## TiPdGe in P-62m
MACE-MPA-0 (machine-learned potential) results
mean atomic volume: 15.8 Å³ per atom
expt.: volume 15.52 Å³/atom (293 K, diffraction)

## hexagonal iron germanide in P6/mmm
LAK results
density of states within about 0.2 eV of the Fermi energy: 0.464 states/eV per atom
electron spin polarization in an energy window around EF: -3.07 %
highest spin moment of any atom: 2.558 μ_B
expt.: ordered moment 1.67 μB (hexagonal, for Fe, 4.2 K)

## Sb2S3 in P21/c, -1.6% biaxial strain in the (010) plane
rVV10 results
mean atomic volume: 26.0 Å³ per atom
expt.: unstrained Sb2S3 (Pnma): volume 24.37 Å³/atom (diffraction)

## Si2Sb2TeSe5 in P1
M06-SX results
calculated bandgap energy: 1.27 eV

## Mn2OSe in I-42d, at the lattice parameters of Zn2OSe
DFT-r2SCAN results
lowest ω_opt(Γ) (< 0 if imaginary): 31.30 1/cm

## AlGa2Cu2 in P-3m1
PET-OMat-S (machine-learned potential) results
incompressibility: 81 GPa

## omega-phase titanium, under uniaxial strain of +0.75% in the [0001] direction
GFN1-xTB (tight binding) results
remark: without LO-TO splitting
highest phonon wavenumber at q = 0 (without LO–TO splitting): 283 1/cm

## K2AuSb in Cmcm
PET-OMAD-S (machine-learned potential) results
mean atomic volume: 32.6 Å³ per atom

## NaLaScNbO6 in R3
DFT-PBEsol results
hole effective mass (harmonic mean over directions): 2.049 m_e
arithmetic mean of the Voigt and Reuss shear moduli: 45.73 GPa
Hill-averaged Young's modulus: 118.6 GPa
elastic constant C11: 204.2 GPa
elastic constant C12: 99.70 GPa
elastic constant C13: 49.29 GPa

## CdNaKTe2 in I-4m2
DFT (LDA) results
incompressibility: 23 GPa

## aluminium niobate (AlNbO4) in Pnc2
DFT-r2SCAN results
lowest ω_opt(Γ) (< 0 if imaginary): 147.8 1/cm

## In2STe2 in Imm2
DFT-PBEsol results
remark: without LO-TO splitting
highest phonon wavenumber at q = 0 (without LO–TO splitting): 320 1/cm